Calculated properties

## Si3P4 (P63/m), at 4 GPa
optB88-vdW results
volume: 21.3 Å³ per atom

## Co1 Ni2 Rh1 (C2/m, No. 12)
PBEsol results
volume: 11.4 Å³ per atom

## Pt3 S2 Se4 (P3m1, No. 156), +1.5% (0001) biaxial strain
PBE+D3(BJ) results
volume: 19.0 Å³ per atom

## BAlSb2 (R3m)
MACE-MPA-0 (machine-learned potential) results
volume: 23.9 Å³ per atom

## Ge3 Si5 (P4̄3m, No. 215), under 2 GPa
PBEsol results
volume: 20.5 Å³ per atom

## MgHgSe2 (P63mc)
LDA results
volume: 27.0 Å³ per atom

## Ni2 Si1 Zn1 (Fm3̄m, No. 225)
PBEsol results
volume: 11.1 Å³ per atom

## In2TeSe (Cm), -2.4% uniaxial strain along [100]
PBE+D4 results
volume: 32.2 Å³ per atom

## Cu3SbSe4 (R3m), at 4.5 GPa
PBE results
volume: 21.9 Å³ per atom
measured: Cu3SbSe4 (I-42m) at ambient pressure: volume = 22.59 Å³/atom (diffraction)

## hexagonal WSi₂ (P6₂22, No. 180), +1% (112̄0) biaxial strain
r2SCAN+rVV10 results
volume: 13.5 Å³ per atom
measured: unstrained WSi2 (I4/mmm): volume = 13.48 Å³/atom (diffraction)

## Ge7 Ni6 Pd2 Si1 (Pm, No. 6), +0.5% (001) biaxial strain
PBEsol results
volume: 13.7 Å³ per atom

## Lu1 P1 Sb1 (C2, No. 5)
PBEsol results
volume: 21.9 Å³ per atom

## Ag3 F8 Li2 Mn1 (P1, No. 1)
PBE+U results
volume: 13.9 Å³ per atom

## C1 N4 Ta4 V1 (Cm, No. 8), [001] axis strained uniaxially by +1.5%
PBE results
volume: 10.7 Å³ per atom

## Sr2TiSnO6 (I4/m), at 6 GPa
LDA results
volume: 11.9 Å³ per atom

## Cu1 F1 (I4/mmm, No. 139)
r2SCAN results
volume: 11.6 Å³ per atom